Simulation summary

Sn3Ge4S7 (C2/m)
functional: PET-OMat-S (machine-learned potential)
bulk modulus: 45 GPa

HfWO5 (Pm)
functional: DFT (r2SCAN)
remark: doubtful: it includes the strain energy of another functional's geometry
formation energy from the elements: -2.8 eV atom⁻¹

L10 NbIr
functional: PET-OMat-S (machine-learned potential)
mean atomic volume: 16 Å³/atom
experiment: volume 15.65 Å³/atom (diffraction)

FeCo2Cu (P4/mmm)
functional: DFT (PBEsol)
volumetric mass density: 9.009 g/cm3
average nearest-neighbor distance ⟨dNN⟩: 2.481 Å
a-axis lattice constant: 3.553 Å
c-axis lattice parameter: 3.464 Å
average of the 12 shortest interatomic distances from the Cu site: 2.492 Å

Ta3PtSi4 (Pm), +1% biaxial strain in the (001) plane
functional: DFT (PBEsol)
mean atomic volume: 15 Å³/atom

Ga2AlAsSb2 (Imm2)
functional: DFT (PBE)
mean atomic volume: 28 Å³/atom

Ca2Mg4SbBi3 (P3m1), on the lattice of Ca2Mg4AsBi3
functional: hybrid DFT (HSE06)
theoretical smallest valence-to-conduction band gap at the same k-point: 1.567 eV

Cu6ZnGe (P-6m2), +1% uniaxial strain along [0001]
functional: DFT-LDA
theoretical band gap Eg: 0.0 eV

ZrVN2 (P-3m1)
functional: WC
electronic DOS in a window of about ±0.2 eV centered on the Fermi energy: 0.588 states/eV per atom
average band velocity magnitude at EF: 2.912 10⁵ m/s
spin polarisation in the vicinity of the Fermi level: 19.77 %
largest local magnetic moment (spin contribution): 0.829 μB

In2ScAlO6 (P-6m2)
functional: GW (G₀W₀@PBE)
theoretical band gap Eg: 3.8 eV

AsSb3Se2Te4 (R3m)
functional: MACE-MPA-0+D3(BJ) (machine-learned potential)
bulk modulus: 40 GPa

CsGeClI2 (Pmmm)
functional: DFT (PBE)
polycrystalline transverse sound velocity: 1.479 km/s
ΘD (elastic): 144.4 K

bcc iron (Im-3m)
functional: LAK
electronic DOS in a window of about ±0.2 eV centered on the Fermi energy: 0.644 states/eV per atom
average band velocity magnitude at EF: 5.114 10⁵ m/s
spin polarisation in the vicinity of the Fermi level: -67.09 %
largest local magnetic moment (spin contribution): 2.777 μB
directionally averaged bare plasma frequency: 7.465 eV
directionally averaged resistivity–mean free path product: 6.481 10⁻¹⁶ Ω m²
experiment: ordered moment 2.2 μB (for Fe, polarized neutron diffraction), plasma energy 4.09 eV (by Drude fit to optical constants)

ZrTiN2 (P-6m2), +0.75% biaxial strain in the (0001) plane
functional: DFT-LDA
electronic DOS in a window of about ±0.2 eV centered on the Fermi energy: 0.255 states/eV per atom
E(ε) − E(0): 2.200 meV/atom
average in-plane normal stress (+ tensile, − compressive): 4.787 GPa

Ag2Cu3InSn2 (Pm), +2% uniaxial strain along [010]
functional: DFT (PBE)
mean atomic volume: 19 Å³/atom

molybdenum disulphide (MoS2), 2D form, +0.75% uniaxial strain along a shortest lattice vector
functional: DFT (PBEsol)
CBM depth below vacuum: 4.2 eV

Sn3SiSe8 (Pmmm)
functional: DFT (PBE)
formation energy from the elements: -0.1 eV atom⁻¹

Cu2GaAlO4 (P-3m1), +1% biaxial strain in the (0001) plane
functional: DFT (PBE)
lowest zone-centre optic mode frequency (negative when imaginary): 62.10 cm-1

Ho3Mn2Te3Se4 (P63)
functional: DFT (PBE)
a-axis lattice constant: 10.35 Å
c-axis lattice parameter: 6.729 Å

SnSb2S2Te2, 2D form, +0.5% biaxial strain in its plane
functional: revPBE
E(ε) − E(0): 0.243 meV/atom
average in-plane stress (tensile positive): 0.425 N/m

AlBP2 (Pm), -1% uniaxial strain along [001]
functional: DFT (PBE)
direction-averaged hole mass mh (harmonic mean): 0.363 m₀
E(ε) − E(0): 1.294 meV/atom
stress along the uniaxial loading direction (positive for tension): -2.415 GPa

PbSnSTe (Pmmn)
functional: PET-OMat-S (machine-learned potential)
remark: without LO-TO splitting
highest-frequency Γ mode without LO–TO splitting: 163 cm-1

PtPdGeSi (Pm)
functional: PET-OMat-S (machine-learned potential)
mean atomic volume: 16 Å³/atom

ZrAlC2 (P4/mmm)
functional: DFT (PBEsol)
electronic DOS in a window of about ±0.2 eV centered on the Fermi energy: 0.608 states/eV per atom
average band velocity magnitude at EF: 4.449 10⁵ m/s

GaPS2Se2 (P2/m)
functional: PBE+D3(BJ)
average of the 6 shortest interatomic distances from the P site: 2.372 Å

GeSiS4 (P-4m2)
functional: PBE+D3(BJ)
bulk modulus: 33 GPa

rocksalt lanthanum monoselenide (Fm-3m)
functional: CHGNet 0.3.0 (machine-learned potential)
bulk modulus: 72 GPa
experiment: bulk modulus 74 GPa

Pt5Ir3Si8 (Pm), at 4.5 GPa
functional: PET-OMat-S (machine-learned potential)
mean atomic volume: 15 Å³/atom

Be3InPSb2 (P-6m2), on the lattice of Be3InPAs2
functional: revPBE
theoretical band gap Eg: 0.0 eV

3R-MoSSe (R3m)
functional: optB88-vdW
mean atomic volume: 20 Å³/atom

IrCuAl4 (I422)
functional: DFT (r2SCAN)
electronic DOS in a window of about ±0.2 eV centered on the Fermi energy: 0.344 states/eV per atom

Sc3InN4 (P4/mmm)
functional: PW91
lowest zone-centre optic mode frequency (negative when imaginary): 122.4 cm-1